First-principles data

Crystal	Space group	Case	Method	Remark	Result	expt.
ScNbO4	P-4m2	-	HSE06 hybrid DFT	-	calculated smallest direct gap 3.612 eV	ScNbO4 (monoclinic wolframite-type, P2/c): band gap 4.8 eV (powder, UV-vis diffuse reflectance)
AgNa2Cl3	P-3m1	-	r2SCAN meta-GGA	-	bulk modulus 34 GPa	-
lutetium indium oxide (Lu3InO6)	R-3	-	SevenNet-0 (machine-learned potential)	-	elastic constant C44 58.14 GPa; Poisson's ratio (Hill average) 0.321; longitudinal speed of sound in a polycrystal 5.084 km/s; transverse speed of sound in a polycrystal 2.613 km/s; elastic Debye temperature 362.4 K	-
intermetallic Ru2NiRhAl2	P4mm	at 5 GPa	PET-MAD-S 1.6 (machine-learned potential)	-	volume 12.6 Å³/atom	-
iron cobalt selenide (Fe4CoSe8)	C2/m	-	r2SCAN meta-GGA	-	net magnetic moment 0.74 μB/atom	-
titanium oxide (Ti4O5)	I4/m	+2% biaxial strain in the (100) plane	MS-B86bl	-	volume 10.5 Å³/atom	-
orthorhombic In2Ba2O5	-	+1% biaxial strain in the (001) plane, other dimensions held	DFT (PBEsol)	-	calculated smallest direct gap 0.876 eV	In2Ba2O5 (Ima2): optical gap 2.94 eV (at an unstated temperature, by diffuse reflectance spectroscopy, on a polycrystal)
Al4FeMnMo6C4	Cm	+0.8% uniaxial strain along [010]	HSE06 hybrid DFT	-	density of states within about 0.4 eV of the Fermi level 0.320 states/eV per atom; spin polarisation near the Fermi level -10.36 %; largest spin moment on one atom 2.584 μB	-
KYCoCl6	P312	-	BEEF-vdW	-	largest spin moment on one atom 2.533 μB	-
In4S2Se3Te	Pm	-	HLE17	-	calculated smallest direct gap 0.848 eV	-
Cd7MgS5Se3	P3m1	-	SevenNet-0 (machine-learned potential)	-	formation energy -0.71 eV/atom	-
Au2RbPSe4	I222	+2.25% biaxial strain in the (001) plane	MVS	-	calculated smallest direct gap 1.712 eV	-
intermetallic ThBi	R-3m	+2% uniaxial strain along [0001]	DFT (PBEsol)	without LO-TO splitting	highest zone-center phonon frequency 126 cm-1	-
Li2GeSe3	Cm	-	DFT (PBEsol)	-	volume 23.2 Å³/atom	-
Al4CO4	Cmc21	-1% uniaxial strain along [100]	r2SCANh	-	calculated band gap 5.08 eV	-
intermetallic YPdGa	P-62m	-1.6% biaxial strain in the (0001) plane	r2SCAN meta-GGA	-	volume 19.3 Å³/atom	-
FrRb2TaTe4	P-42m	P222 order with 67% unlike pairs	optPBE-vdW	-	mean electron effective mass 0.79 m_e	-
intermetallic Co3Ru2	P4/mmm	-	DFT (PBEsol)	-	formation energy 0.15 eV/atom	-
intermetallic Ta3Co	Cmmm	at 8 GPa	EAM (force field)	-	volume 15.3 Å³/atom	-
In2AlP2As	I4/mmm	-	N12-SX	-	density of states within about 0.2 eV of the Fermi level 0.335 states/eV per atom	-
intermetallic V3NbNi2	P4/mmm	-	r2SCAN meta-GGA	-	density of states within about 0.2 eV of the Fermi level 1.410 states/eV per atom; elastic constant C11 226.0 GPa; elastic constant C12 227.9 GPa; elastic constant C13 139.9 GPa; elastic constant C33 301.9 GPa; elastic constant C44 38.38 GPa	-
A15 Nb3Te	-	-	HSE06 hybrid DFT	-	formation energy -0.32 eV/atom	-
intermetallic MgTi4Ag2Zn	R-3m	-	r2SCAN+D3(BJ)	-	density of states within about 0.2 eV of the Fermi level 0.735 states/eV per atom; spin polarisation near the Fermi level -23.58 %; largest spin moment on one atom 1.088 μB	-
YbMn2Ga2	I4/mmm	-	PBEsol+SOC	not the ground state; 4f moments left out	density of states within about 0.2 eV of the Fermi level 0.835 states/eV per atom; largest spin moment on one atom 2.614 μB; largest orbital moment on one atom, in size 0.011 μB	-